First-principles data

* orthorhombic AlB2N3 [Imm2], -1.5% uniaxial strain along [010]: PET-OMAD-S (machine-learned potential) average κL at room temperature 140.5 W/(m·K), Tr(κL)/3 at room temperature with zero isotopic mass variance 148.8 W/(m·K)
* ZnSiSb2 [Pna21]: DFT (r2SCAN) (remark: without LO-TO splitting) top zone-centre optical mode 351 1/cm
* monoclinic YWN3 [Pm]: hybrid DFT (HSE06) (remark: doubtful: it includes the strain energy of another functional's geometry) formation energy from the elements -0.98 eV per atom
* HgPb2ZnTe4 [C2/m]: PET-OMat-S (machine-learned potential) formation energy from the elements -0.23 eV per atom
* trigonal Cs2LiInCl6 [P-3m1], -0.75% uniaxial strain along [1-100]: hybrid DFT (HSE06) min. optical phonon freq. at Γ (imag. as negative) 29.97 1/cm
* rhombohedral GeSb2Te4 [R3m]: rVV10 (remark: without LO-TO splitting) top zone-centre optical mode 171 1/cm [measured: GeSb2Te4 (alloy, R-3m): highest zone-centre phonon 172.5 cm⁻¹ (film, Raman scattering at 633 nm)]
* tetragonal CaPdGa6 [P4/mmm]: DFT (r2SCAN) volume per atom 18.8 Å³/atom
* trigonal MgLaNi2P2 [P-3m1]: DFT-PBEsol density of states N(E) averaged over approximately EF ± 0.2 eV 0.478 states/eV per atom, G_VRH 62.28 GPa, Young's modulus E in the Hill approximation 160.1 GPa, elastic modulus C11 245.7 GPa, elastic modulus C12 80.37 GPa, elastic modulus C13 91.59 GPa
* tetragonal Ti2CuGe [P4/mmm], +0.5% biaxial strain in the (001) plane: PET-OMat-S (machine-learned potential) volume per atom 15.0 Å³/atom
* orthorhombic NbRu [Pmmn]: DFT-PBEsol volume per atom 15.6 Å³/atom [measured: NbRu (P4/mmm): volume 15.88 Å³/atom (diffraction)]
* tetragonal CdZn4SSe4 [I-4m2]: DFT-PBEsol volume per atom 22.7 Å³/atom
* CuPt-ordered GaAlAs2, at 1 GPa: DFT (r2SCAN) (remark: without LO-TO splitting) top zone-centre optical mode 369 1/cm
* rhombohedral Mn3Fe5 [R32]: DFT (r2SCAN) net magnetization 3.06 μB/atom
* tetragonal Mg3ZnO4 [I4/mmm]: WC calculated lowest direct bandgap 3.645 eV
* trigonal InAl3N4 [P3m1]: DFT (r2SCAN) min. optical phonon freq. at Γ (imag. as negative) 98.72 1/cm, average κL at room temperature 98.35 W/(m·K), lattice thermal conductivity perpendicular to the c axis at room temperature 126.9 W/(m·K), phonon thermal conductivity along the c-axis at room temperature 41.27 W/(m·K), Tr(κL)/3 at room temperature with zero isotopic mass variance 98.94 W/(m·K)
* tetragonal Sc2SeI4 [I4/mmm], on the lattice of Tl2SeI4: hybrid DFT (HSE06) calculated energy gap 0.00 eV